First-principles data

Compound & Symmetry & System & lab value & Method & Remark & Result \\
\hline
BeAl2SiN4 & I-42m, #121 & - & - & Boltzmann equation in r2SCAN & - & ratio of coherence conductivity κ_c to total lattice thermal conductivity κ_L at room temperature (BTE with the r2SCAN functional) 0.29 %; anisotropy factor κ_lat(max)/κ_lat(min) at room temperature from the BTE with the r2SCAN meta-GGA 1.16; lowest directional κ_L at room temperature (r2SCAN, phonon BTE) 101.99 W/m·K; mean ratio of phonon line width to phonon frequency at room temperature (DFT-BTE, r2SCAN) 0.24 %; average lattice thermal conductivity at room temperature (r2SCAN) 107.5 W/m·K \\
Sr3Nb2O8 & R-3m, #166 & - & - & DFT-HSE06 & - & calculated E_gap 5.8 eV \\
Sr2MgWO6 & I4/m & - & optical gap = 3.6 eV (at room temperature, from the onset of optical absorption) & DFT-HSE06 & - & calculated E_gap 4.6 eV \\
CuHg2AlS4 & I-42m, #121 & - & - & DFT-r2SCAN & - & ρ_calc 5.88 g/cm³; energy relative to the most stable decomposition products 32 meV per atom; cohesion energy 3.10 eV/atom \\
Sr2Nb5O9 & P4/mmm, #123 & - & - & r2SCANh & - & calculated E_gap 0.0 eV \\
Mn3FeS6 & Pm, #6 & - & - & DFT-HSE06 & - & calculated direct gap E_g^dir 1.97 eV; ρ_calc 3.66 g/cm³; energy relative to the most stable decomposition products 102 meV per atom \\
TaNiAs & Pnma, #62 & - & - & r2SCAN, for the best-conducting or the mean polarisation & above a zero of ε1 at 0.22 eV that is too damped to count & lowest plasmon resonance energy (max-conductivity or avg. polarization) 22.20 eV \\
Ag2ZnGa & Imm2 & - & - & r2SCAN, with independent particles & - & film extinction coefficient at 193 nm 1.57; film n at 193 nm 0.87 \\
Zr2TaC3 & C2/m & - & - & DFT-r2SCAN & - & spread of SC gap Δ(k) over the FS, r2SCAN 15 %; ξ_0 (clean limit, r2SCAN) 381 nm; defect-free London length λ_L with the r2SCAN functional 44 nm; r2SCAN product λ⟨ω²⟩ of EPC constant and mean square phonon frequency 1111 meV²; α²F-weighted log-average phonon energy from r2SCAN 33.3 meV \\
PaPt2Al & P63/mmc & (0001) surface & - & DFT-r2SCAN & - & γ_surf 1.8 J/m2 \\
Sr2ZnAl & R3m & - & - & DFT-r2SCAN & - & color coordinate difference a* − b* -8.9 \\
cesium ruthenate & Pnma, #62 & gap: HSE06, wavelength: 589, thickness: 200 & - & r2SCAN with independent particles and HSE06's gap, at 589 nm & - & sub-direct-gap refractive index n(589 nm) 1.91; refractive-index anisotropy Δn at 589 nm (when below the direct energy gap) 0.034 \\
SrMnF6 & R-3, #148 & - & - & r2SCAN+U & - & enthalpy of formation -3.2 eV/atom \\
Rb2Sn2S3 & I213, #199 & - & - & DFT-HSE06 & - & calculated direct gap E_g^dir 1.65 eV \\
ordered InSb0.25P0.75(111) & Amm2, #38 & - & - & r2SCAN+rVV10 & - & γ_surf 0.8 J/m2 \\
ScAsTe & P4/nmm, #129 & - & - & DFT-r2SCAN & - & calculated E_gap 0.0 eV \\
TiV2C & Cmcm, #63 & - & - & DFT-PBEsol & - & modulus of rigidity (G) 122 GPa; elastic modulus (E) 311 GPa \\
TiSi2-type titanium digermanide & - & - & - & DFT-r2SCAN & - & enthalpy of formation -0.4 eV/atom \\
Al2SiTe & I-42d & - & - & r2SCAN with the gap of HSE06, with independent particles & - & n_max at 1550 nm 3.12 \\
indium disilicate & C2/m, #12 & - & - & DFT-HSE06 & or more & minimum vertical separation between the two lowest conduction bands near the CBM (HSE06) 3 eV \\
Cu2Ga2TeS3 & C2, #5 & - & - & DFT-r2SCAN & - & ρ_calc 4.95 g/cm³; energy relative to the most stable decomposition products 42 meV per atom; cohesion energy 3.64 eV/atom \\
La4Zn2O(116) & I4/mmm, #139 & - & - & DFT-r2SCAN & - & γ_surf 0.9 J/m2 \\
Te2Se & P63mc, #186 & - & - & DFT-HSE06 & - & calculated direct gap E_g^dir 0.85 eV; calculated band gap including spin-orbit coupling 0.41 eV \\
ScCu3Ga2 & P63/mmc, #194 & - & - & DFT-r2SCAN & - & modulus of rigidity (G) 55 GPa; elastic modulus (E) 143 GPa \\
K2Bi8Se13 & C2/m & - & - & r2SCAN+rVV10 & - & cell volume per atom 30 Å3/atom \\
TmMgSn & I4/mmm, #139 & - & - & DFT-r2SCAN & - & principal plasma energy ratio ħω_p,mid/ħω_p,max 1; solar absorptance of a flat surface 50 %; daylight transmittance at a film thickness of 10 nm 26 %; −ε_1/ε_2 at 633 nm 0.00; reflectance at 633 nm 44 %; polarization contrast in reflectance at 633 nm 8 points \\
Cu2BeSiTe4 & I-42m & - & - & HSEsol & - & calculated E_gap 0.9 eV \\
Ruddlesden-Popper Ba2ZrO4 & I4/mmm, #139 & - & - & a fit to the RPA's screening (on r2SCAN's bands) & - & screening parameter μ 1.38 Å⁻¹ \\
DyHCl2 & P21/m, #11 & - & - & r2SCAN+rVV10 & - & enthalpy of formation -2.0 eV/atom \\
Cs4BaI5 & R-3m & - & - & DFT-r2SCAN & - & enthalpy of formation -1.7 eV/atom \\
Hf4N3(10-17) & R-3m, #166 & - & - & DFT-r2SCAN & - & work function φ 3.0 eV \\
Sc3MoN4 & I-43m, #217 & - & - & DFT-HSE06 & - & HSE06 frequency of the strongest IR mode 412 1/cm; IR intensity of the strongest mode (HSE06) 8965 km/mol per formula unit; volume-normalized sum of all IR mode intensities calculated with HSE06 168.02 km/mol per Å³; strongest IR line intensity normalized to the sum of all IR intensities, calculated with HSE06 62 %; highest Γ-point phonon frequency without LO–TO splitting (HSE06) 720 1/cm \\